Simulation summary

crystal  symmetry  system  method  result  experiment
TaTiSi  No. 127  superlattice period 1 + 1  r2SCAN+SOC  density of states within about 0.4 eV of the Fermi level 0.576 states/eV per atom  -
CaLaTeSe  No. 123  superlattice period 3 + 3  HSE  volume 30.3 Å³ per atom  -
Zr2Ti2Ag  No. 67  superlattice period 2 + 2  GGA-PBEsol  volume 18.8 Å³ per atom  -
MnFeNi4Ga2  No. 123  -  HSEsol  density of states within about 0.4 eV of the Fermi level 0.199 states/eV per atom; spin polarisation near the Fermi level 31.61 %; largest spin moment on one atom 3.894 μB  -
MnVFeSi  Pmm2  2 + 2 superlattice  rMS-RPBEl  density of states within about 0.4 eV of the Fermi level 0.808 states/eV per atom; spin polarisation near the Fermi level -15.67 %; largest spin moment on one atom 2.358 μB  -
NbAsP  Cm  -  N12  volume 16.1 Å³ per atom  -
Heusler MnCo2Ge  -  -  r²SCAN  density of states within about 0.4 eV of the Fermi level 0.377 states/eV per atom; spin polarisation near the Fermi level 58.14 %; largest spin moment on one atom 3.245 μB; orbital moment of the most magnetic element 0.012 μB  ordered moment = 3.6 μB (L21, for Mn)
ordered Sn0.125Ge0.125Si0.75  No. 17  superlattice period 2 + 2  GGA-PBEsol  mean electron mass 0.27 electron masses  -
ordered Cd0.5Hg0.5Se  No. 123  superlattice period 1 + 1  CHGNet 0.3.0 (machine-learned potential)  volume 24.5 Å³ per atom  -
NaLiB2C2  No. 187  superlattice period 2 + 2  mBJ  mean electron mass 0.42 electron masses  -
chalcopyrite CuAlSe2  -  -  TASK  hole mass (harmonic mean over directions) 0.772 m_e  -
TmCd3  No. 221  -  r²SCAN  volume 24.0 Å³ per atom  TmCd3 (Cmcm): volume = 22.60 Å³/atom (diffraction)